Computed values

Within r²SCAN+rVV10, pentaniobium trisilicide (I4/mcm) is found to have a magnetization M of 0.0 μ_B/atom. Within r2SCAN meta-GGA, Mn3Ru (Cmcm) is found to have a ΔE for the lowest-energy site swap of two unlike atoms of 0.56 eV. Sc₂GaVO₆ (Ibca) was studied in r²SCAN+U, where its max. atomic moment equals 1.52 μB, its J_s equals 0.00 T and its energy of the lowest non-ferromagnetic order relative to the ferromagnetic state equals -5 meV per magnetic atom. Ca₂Pt₂In (C2/c) was studied in r²SCAN+rVV10, where its elongation of the Wulff shape equals 1.12, its flatness of the minimum-surface-energy crystal shape equals 1.008, its percentage of total facet area from the dominant form in the equilibrium morphology equals 17 %, its average surface energy γ_avg of the Wulff particle equals 1.16 J/m2, its formation energy of a 5 nm nanoparticle equals -0.764 eV/atom and its sphericity of the Wulff shape equals 0.96. Pt₂MnSi (Cmcm) was studied in r2SCAN meta-GGA (remark: the magnetic order is undecided), where its max. atomic moment equals 4.09 μB, its J_s equals 0.82 T, its magnitude of the spin polarization at the Fermi level equals 25 % and its energy of the lowest non-ferromagnetic order relative to the ferromagnetic state equals 0.0 meV per magnetic atom. monoclinic Nb₆C₅ (compare: mixture) was studied in DFT (PBEsol), where its volume V from the PBE functional revised for solids (PBEsol) equals 11.95 Å^3/atom and its E_form at the PBEsol level equals -0.687 eV/atom. Measurements on Nb6C5 (C2/m) find a volume of 12.00 Å³/atom (diffraction). Hf2TcIn (P4/mmm) was studied in r²SCAN+rVV10, where its formation energy equals -0.5 eV/atom. The (301) surface of CoPd8 (I4/mmm) was studied in r2SCAN meta-GGA (remark: on (301), S next to Pd, H to Co and Pd), where its E_FS(H₂S dissociation, adjacent fragments, r²SCAN) equals -1.66 eV. Within DFT (PBEsol), a neutral magnesium-site vacancy in Mg₃Au₆In (P2₁/m) (Mg-rich chemical potentials) is found to have a ΔE_f of 1.2 eV. MnAl₂Si (P2₁/c) (elements: metals) was studied in r2SCAN meta-GGA, where its ΔE for the lowest-energy site swap of two unlike atoms equals 0.33 eV. Hf₃OsCu₂ (P3̄m1) was studied in r2SCAN meta-GGA, where its magnetization M equals 0.0 μ_B/atom. Within r2SCAN meta-GGA, the Fe₂Pt₃Al(010) surface (Cmmm) is found to have a specific surface energy of 2.0 J/m2. beta-gallium oxide was studied in r2SCAN meta-GGA, where its elongation of the Wulff shape equals 1.28, its flatness of the minimum-surface-energy crystal shape equals 1.49, its percentage of total facet area from the dominant form in the equilibrium morphology equals 41 %, its average surface energy γ_avg of the Wulff particle equals 0.94 J/m2, its formation energy of a 5 nm nanoparticle equals -1.997 eV/atom and its sphericity of the Wulff shape equals 0.817. zincblende magnesium telluride was studied in r2SCAN meta-GGA, where its formation energy equals -1.1 eV/atom. Measurements on MgTe (phase not stated) find a formation enthalpy of -50 kcal/mol (298 K). the Sc₂CoIr₅B₂(110) surface (P4/mbm) was studied in r2SCAN meta-GGA, where its specific surface energy equals 2.4 J/m2. GaSiO₃ (C2/c) was studied in r2SCAN meta-GGA, where its compression modulus equals 131 GPa. the Zn₄InGaO₇(112̄1) surface (P6₃/mmc) was studied in r2SCAN meta-GGA, where its specific surface energy equals 1.3 J/m2. Within r²SCAN, against HSE06's band edges, indium at the magnesium position in Ca₂MgO₃ (P3̄m1) is found to have a donor ionisation energy (E_C − E_D) of 1.26 eV and an ionization energy of the deepest defect level, measured from the nearer band edge of 1.26 eV. BaPb₃Te₄ (R3̄m) was studied in r²SCAN+rVV10, where its cell volume per atom equals 36 Å^3/atom. the B2 NiGa(211) surface (NSP calculation) was studied in DFT-LDA, where its specific surface energy equals 1.6 J/m2. The (103) surface of Ba6Mg7F26 (Immm) was studied in r2SCAN meta-GGA, where its specific surface energy equals 0.7 J/m2. Within r2SCAN meta-GGA, silver thioarsenate (Pmn2₁) is found to have a shear modulus of 12 GPa and a modulus of elasticity in tension of 34 GPa. Within PET-MAD, on structures that it relaxed and DFT didn't, the Hf₂ZnAl₃(101̄1) surface (R3̄m) (remark: on the Hf side of (10−11), C next to Hf, H to Al and Hf) is found to have a MLIP energy of adjacent coadsorbed CH₄ fragments (MLIP-relaxed structures) of -0.94 eV. thortveitite-type indium disilicate was studied in r2SCAN meta-GGA, where its volumetric mass density equals 5.01 g/cm^3, its ΔE vs. competing phases equals -22 meV/atom and its atomization energy per atom equals 5.58 eV/atom. In the lab, it shows a density of 5112 kg/m³. Within r2SCAN meta-GGA, LiSrGaN₂ (C2/m) is found to have a shear modulus of 65 GPa and a modulus of elasticity in tension of 158 GPa. Within HSE06 hybrid DFT, LuAl3C3 (P63/mmc) is found to have a formation energy of -0.4 eV/atom. the magnesium sulfide(110) surface (F4̄3m) was studied in r²SCAN+rVV10, where its IP equals 6.6 eV. the tin diselenide(213) surface (I4/mcm) was studied in r²SCAN+rVV10, where its specific surface energy equals 0.3 J/m2. The (10-10) surface of Th3InC2 (P63/mmc) was studied in r2SCAN meta-GGA, where its specific surface energy equals 1.1 J/m2. Within r²SCAN+rVV10, ZnMnO3 (R-3) is found to have a shear modulus of 67 GPa and a modulus of elasticity in tension of 182 GPa. BaCu₃O₄ (Cmmm) was studied in r2SCAN meta-GGA, where its mass of O₂ liberated in step 1 per unit mass of starting material equals 8.2 %. Zn₁₆Si₁₆As₁₅P₁₆N (C2) (NSP calculation) was studied in r²SCANh, where its formation energy equals -0.3 eV/atom.